Ga3LuSrS7 (space group P31c)
functional: r2SCAN+rVV10
bulk modulus: 49 GPa

Sn3Br4F8 (space group P2_1/c), (100) facet
functional: band alignment in G0W0 (on r2SCAN's bands)
ionisation energy by G0W0: 9.44 eV
electron affinity by G0W0 at the most stable face: 4.97 eV

Ga2SiO5 (space group P2_1/m)
functional: HSE
calculated band gap: 5.45 eV

PdSrTe (space group P2_13)
functional: r²SCAN
density: 6.37 g/cm³
energy above competing phases: 181 meV/atom
cohesive energy: 3.90 eV/atom

Ag8V7MoF48 (space group C2/m)
functional: r²SCAN
density: 4.32 g/cm³
energy above competing phases: 11 meV/atom
cohesive energy: 4.14 eV/atom

ScGdRb2O4 (space group P2/m)
functional: r2SCAN+rVV10
bulk modulus: 97 GPa

Nb2Ti7N9 (space group R-3m)
functional: r²SCAN
volume: 9.7 Å³ per atom

Ti10O19 (space group P-1), (010) surface
functional: r²SCAN
work function: 4.01 eV

Bi4TlRb3Se8 (space group R-3m)
functional: r2SCAN+rVV10
density: 6.42 g/cm³
energy above competing phases: 1 meV/atom
cohesive energy: 3.09 eV/atom

SnWO4 (tin(II) tungstate) (space group I4_1/amd)
functional: HSE
calculated least direct gap: 3.47 eV
calculated band gap with spin-orbit coupling: 3.41 eV
experiment: SnWO4 (β (cubic), P213): band gap 2.7 eV (direct, approximate); SnWO4 (β, P213): band gap 2.7 eV (approximate)

Hf6Y5La2N15 (space group Cm), (110) facet
functional: r²SCAN
surface energy: 1.84 J/m²

W2P (space group P2_1/m), (011) facet
functional: RPBE
adsorption energy of whole N2 in RPBE: -0.91 eV

wurtzite magnesium telluride
functional: r2SCAN+rVV10
formation energy: -1.03 eV per atom
experiment: formation enthalpy -208 kJ/mol, or -1.08 eV/atom (wurtzite (B4), 298 K)

ZnCu8Ca7O16 (space group Pmm2)
functional: HSE
volume: 12.1 Å³ per atom

La3Ca2Ge3 (space group P6_3/mcm), (0001) facet
functional: GGA-PBEsol
work function: 2.52 eV

FeMo20Si42 (space group P2)
functional: r²SCAN
bulk modulus: 217 GPa

RuLa2N3 (space group Immm)
functional: r²SCAN
net magnetic moment: 0.00 μB per atom

Hf2Zr2Tl2C3 (space group P-3m1), (0001) surface, slab: large
functional: BEEF-vdW, on RPBE's structures
adsorption energy of O by BEEF-vdW: 1.25 eV

AgBa24N8F23 (space group Cm)
functional: r2SCANh
calculated band gap with spin-orbit coupling: 1.87 eV
density: 5.10 g/cm³
energy above competing phases: 58 meV/atom

Hf3Lu2 (space group Cmcm)
functional: r²SCAN
resistivity at 300 K of a square wire 8 nm wide in r2SCAN: 100.4 μΩ cm

LiAlO2 (lithium aluminium oxide) (space group I-42d)
functional: PBE0
formation energy: -2.83 eV per atom
experiment: LiAlO2 (P41212): formation enthalpy -3.08 eV/atom (298 K, Kubaschewski's thermochemical tables)

IrCu (space group P-3m1)
functional: r²SCAN
volume: 13.1 Å³ per atom

V2O5·3H2O (space group P1)
functional: r2SCAN+rVV10
density: 2.48 g/cm³
energy above competing phases: 27 meV/atom
cohesive energy: 4.58 eV/atom
experiment: V2O5(H2O)3 (navajoite): density 2.56 g/cm³

Li2O (space group Fm-3m)
functional: r²SCAN
formation energy: -1.98 eV per atom
experiment: formation enthalpy -142.4 kcal/mol (fluorite type, 298 K)